Computed values

r2SCAN+rVV10 gives orthorhombic Sr₂CeS₄ (No. 55) a mean Bader charge (Sr) of 1.54 e, a mean Bader charge (Ce) of 1.99 e and a mean Bader charge (S) of -1.27 e.

r2SCAN meta-GGA gives Ag2ZrF7 (C2/c) (remark: elastically unstable) an elastic constant (C46) of 3.7 GPa.

r2SCAN+rVV10 predicts that C30H28S2 (P-1) has an electrons per atom (filled shells, C 2p) of 3.1, an electrons per atom (filled shells, H 1s) of 0.7, a band centre from the valence band top (filled shells, H 1s) of -5.41 eV, an electrons per atom (filled shells, S 3p) of 3.9 and a band centre from the valence band top (filled shells, S 3p) of -4.18 eV.

r2SCAN meta-GGA gives tetragonal FeNi₂Cu (No. 123) a states at the Fermi level per eV per atom of its element (Fe 3d) of 0.65, a states at the Fermi level per eV per atom of its element (Ni 3d) of 0.53 and a states at the Fermi level per eV per atom of its element (Cu 3d) of 0.19.

r2SCAN meta-GGA predicts that Ba7Pd4Au (Cm) has a formation energy of -0.52 eV/atom.

r2SCAN meta-GGA gives orthorhombic Ir₆Ga₅Al (No. 71) a mean interband ε2 from 800 to 2500 nm of 24.

r2SCAN+rVV10 shifted to the HSE06 gap predicts that tetragonal Ag₂MgSnTe₄ (No. 82) has a refractive index at 589 nm (across c) of 2.97 and a refractive index at 589 nm (along c) of 2.85.

r2SCAN+rVV10 shifted to the HSE06 gap predicts that monoclinic Pb₂PdCl₆ (No. 14) has an onset of direct absorption at 1 per μm of 2.98 eV, a computed onset above band gap of 0.11 eV, an onset of direct absorption at 10 per μm of 2.99 eV, a direct absorption at 589 nm of 0.00 per μm and an efficiency of an ideal solar cell 0.5 μm thick by direct absorption of 4.6 %.

r2SCAN+rVV10 gives orthorhombic C₂H₅ClZn (No. 61) a quadrupole coupling size (Cl) of 14.0 MHz and a highest NQR line (Cl) of 7.53 MHz.

r2SCAN+rVV10 gives orthorhombic CsAlBr₄ (No. 62) a field gradient Vzz (Cs) of -3.09 ×10²¹ V/m², a field gradient's asymmetry (Cs) of 0.19, a quadrupole coupling size (Cs) of 0.256 MHz, a highest NQR line (Cs) of 0.055 MHz, a field gradient Vzz (Al) of -0.33 ×10²¹ V/m² and a field gradient's asymmetry (Al) of 0.65.

r2SCAN meta-GGA gives Pb2VO2(SeO3)2Cl (P21) a volume of 15.9 Å³/atom. In the lab, it shows a volume of 15.75 Å³/atom (293 K, diffraction).

r2SCAN meta-GGA predicts that rhombohedral Eu₃SbO₆ (No. 148) has a volume of 15.7 Å³/atom.